DFT results

Within r2SCAN, L21 Co$_2$MnSn is found to have a mean atomic volume of 13.2 A^3/atom. In the lab, it shows a volume of 13.57 Å³/atom (diffraction).
MnGeO$_4$(010) in Pmn2$_1$, no. 31 was studied in r2SCAN, where its surface formation energy equals 1.11 J/m^2.